Computed values

Compound & Space group & lab value & Theory & V/N [Å3/atom] \\
\hline
Li2PdSi & F-43m & - & r2SCAN meta-GGA & 12.9 \\
CsCoFeO₄ & I-4 & - & r2SCAN+U & 20.0 \\
Sr₃Zn₂Al₂ & Immm & - & r2SCAN meta-GGA & 29.7 \\
CsMnTe₂ & C2/c & - & DFT (PBE) & 40.5 \\
LiZr2N3 & C2/m & - & r2SCAN meta-GGA & 11.8 \\
TlFeMoF6 & I-4m2 & - & r2SCAN+U & 15.9 \\
LiLaO₂ & P4/nmm & - & r2SCAN meta-GGA & 13.1 \\
U₂Ru₅PdC₂ & P4/mmm & - & r2SCAN+rVV10 & 14.5 \\
caesium hexafluorotitanate & Fm-3m & Cs2TiF6 (P-3m1): volume 18.59 Å³/atom (295 K, diffraction) & r2SCAN meta-GGA & 20.5 \\
Cs₂LiAgH₄ & F-43m & - & HSE06 hybrid DFT & 19.4 \\
barite (barium sulfate) & - & volume 14.45 Å³/atom (diffraction) & r2SCAN meta-GGA & 14.5 \\
Li₃AsSe₄ & I-42m & - & HSE06 hybrid DFT & 23.9 \\